GGA-PBEsol gives ScTaO4 (Cmmm) a d_max from Sc to its first coordination shell of 2.144 Å. HSE predicts that NbAs (Cmcm, orthorhombic) has a DOS near EF (about ±0.4 eV) of 0.357 states/eV per atom. r²SCAN gives CaHfSe3 (Amm2, orthorhombic) an optical absorption threshold at 10 per micron of 1.804 eV, a reflectance at 589 nm of 34.19 %, an index of refraction at 589 nm of 3.671, a k (589 nm) of 0.702, an index of refraction at 193 nm of 2.059 and a k (193 nm) of 1.529. PET-OMat-S (machine-learned potential) predicts that MgZn3STe3 (Amm2, orthorhombic) (under uniaxial strain of +1% in the [100] direction) has an energy difference ΔE with respect to the unstrained lattice of 0.448 meV/atom and an axial stress under uniaxial loading (tensile positive) of 0.504 GPa. GGA-PBEsol predicts that CoRu7 (Fm-3m, cubic) has a volume per atom of 13.0 Å³ per atom. WC gives Ru3Co4Ga (P4/mmm, tetragonal) a DOS near EF (about ±0.2 eV) of 1.339 states/eV per atom. r²SCAN predicts that Sc4ZnC2Pb (P-6m2, hexagonal) has an elastic constant C33 of 149.2 GPa, an elastic constant C44 of 25.36 GPa, a VRH Poisson's ratio of 0.283, a longitudinal sound velocity vl (polycrystalline) of 5.146 km/s, a polycrystalline transverse sound velocity of 2.830 km/s and a Debye temperature ΘD from the average sound velocity of 358.0 K. r2SCAN+rVV10 predicts that C18H18Cl2N2O2 (P-1, triclinic) has a volume per atom of 9.6 Å³ per atom. As measured, C18H18Cl2N2O2 (P-1) has a volume of 10.47 Å³/atom (295 K, diffraction). PET-OMat-S (machine-learned potential) predicts that Zr3Co4Ge4 (Immm, orthorhombic) has a lowest optical-branch frequency at the BZ center (negative for an imaginary mode) of 61.78 1/cm. GGA-PBEsol gives Ti2Fe7 (Fmmm) a ρ_calc of 7.573 g/cm3, a mean nearest-neighbour (NN) spacing of 2.350 Å, a unit-cell edge length a of 4.499 Å, a cell parameter along the b axis of 8.146 Å, a unit-cell edge length c of 11.65 Å and a mean distance between the titanium site and the 16 closest atoms of 2.793 Å. r²SCAN gives double perovskite Cs2NaTbCl6 a G_VRH of 12.36 GPa, a Young's modulus (Voigt–Reuss–Hill average) of 31.12 GPa, an elastic constant C11 of 43.49 GPa, an elastic constant C12 of 10.50 GPa, an elastic constant C44 of 10.18 GPa and a maximum atom-resolved spin moment of 5.930 Bohr magnetons. vdW-DF-C09 gives W2VSe4Te2 (P3m1, trigonal) a DOS near EF (about ±0.2 eV) of 0.229 states/eV per atom, a spin polarization P close to the Fermi level of -13.95 % and a maximum atom-resolved spin moment of 0.837 Bohr magnetons. MACE-MPA-0 (machine-learned potential) gives Sc3Mn2Pd (P4/mmm, tetragonal) an elastic constant C44 of 45.90 GPa, a VRH Poisson's ratio of 0.290, a longitudinal sound velocity vl (polycrystalline) of 4.498 km/s, a polycrystalline transverse sound velocity of 2.448 km/s and a Debye temperature ΘD from the average sound velocity of 312.8 K. HSE06+D3(BJ) predicts that SnP2O6F2 (P-3, trigonal) has a calculated minimum direct energy gap of 6.891 eV. r²SCAN predicts that SrAg3Al2 (P6/mmm, hexagonal) has a unit-cell edge length a of 5.792 Å, a unit-cell edge length c of 4.266 Å, a ρ_calc of 6.233 g/cm3 and a mean nearest-neighbour (NN) spacing of 2.816 Å. GGA-PBEsol predicts that Pt5NiZn4 (P4/mmm, tetragonal) has a ΔEf of -0.45 eV/atom.